Simulation summary

compound, symmetry, system, method, remark, result, experimental value
hexagonal Co₃GeSi₂Ti₃, "P6̄2m, no. 189", at 12 GPa, WC, -, calculated energy band gap 0.0 eV, -
orthorhombic ClNV, "Cmmm, no. 65", at 6 GPa, PBEsol+U, -, density of states N(E) averaged over approximately EF ± 0.2 eV 0.082 states/eV per atom; spin polarization around the Fermi energy 96.10 %; largest local spin magnetic moment μ_spin 1.478 Bohr magnetons, -
rock-salt indium arsenide, -, -, LDA (VWN), -, calculated energy band gap 0.0 eV, "InAs (phase not stated): band gap = 0.36 eV (300 K, thermal band gap)"
2H-germanium, -, -1.2% biaxial strain in the (0001) plane, DFT-LDA, without LO-TO splitting, highest-frequency Γ mode without LO–TO splitting 303 cm⁻¹, "unstrained Ge (4-layer polytype, P63/mmc): highest zone-centre phonon = 299 cm⁻¹ (powder, Raman)"
tetragonal C₃HfTa₂, "I4/mmm, no. 139", -, DFT (PBEsol), -, volume 11 Å³/atom, -
monoclinic PdS₂SnTe₂, "P2/m, no. 10", -, r²SCAN+rVV10, doubtful: it includes the strain energy of another functional's geometry, ΔEf -0.3 eV per atom, -
orthorhombic HfSe₈Sn₃, "Cmmm, no. 65", at 2 GPa, DFT (PBEsol), -, volume 24 Å³/atom, -
cubic F₈PbSr₃, "Pm3̄m, no. 221", -, SevenNet-0 (machine-learned potential), -, lowest optical-branch frequency at the BZ center (negative for an imaginary mode) 79.65 cm⁻¹, -
Hf2As2S, P-3m1, -, PET-OMat-S+D3(BJ) (machine-learned potential), -, ΔEf -0.8 eV per atom, -
tetragonal potassium azide, "P4/mmm, no. 123", -, PET-OMAD-S (machine-learned potential), without LO-TO splitting, highest-frequency Γ mode without LO–TO splitting 2153 cm⁻¹, "KN3 (I4/mcm): highest zone-centre phonon = 2030 cm⁻¹ (powder, IR spectroscopy)"
orthorhombic Hf₃O₈Zr, "Pmm2, no. 25", -, DFT-LDA, -, calculated lowest direct bandgap 4.326 eV, -
hexagonal Ba₂Se₃Te₃Ti₂, "P6̄m2, no. 187", on the lattice of Ba2Zr2Se3Te3, DFT (r2SCAN), -, density of states N(E) averaged over approximately EF ± 0.2 eV 0.381 states/eV per atom, -